First-principles data

- vacancy-ordered double perovskite cesium platinum iodide, Ba substituting for Cs, 25% Ba: WC theoretical largest gap near E$_F$ 0.973 eV, theoretical highest occupied to lowest unoccupied eigenvalue gap 0.000 eV; vs observed: undoped Cs2PtI6 (Fm-3m): band gap = 1.3 eV (powder, experimental gap)
- VMo$_3$S$_3$Se$_5$ (P3m1), Sb substituting for Se (site 4 of 5), 1 in 15: HSE06+D3(BJ) (remark: doubtful: the cells may be in different spin or electronic states, so their differences needn't come from the stated change) spin polarization near the Fermi level 46.34 %, M$_{tot}$ per cell 2.074 Bohr magnetons